Computed values

DFT-r2SCAN predicts that Be3N2 (P63/mmc) (-1.2% (0001) biaxial strain) has an elastic strain energy of 3.806 meV/atom and a mean biaxial stress (tension positive) of -7.689 GPa.
DFT-HSE06 predicts that InGa5Bi6 (P3m1) has a formation energy from the elements of -0.04 eV per atom.
DFT-PBEsol predicts that AgGaPPd4 (P4/mmm) has a calculated band-gap energy of 0.00 eV.
DFT-r2SCAN gives GaN (R3m) (5 GPa) (remark: without LO-TO splitting) a top zone-centre optical mode of 744 cm⁻¹. In experiments on GaN (F-43m) at ambient pressure, the highest zone-centre phonon is 552 cm⁻¹.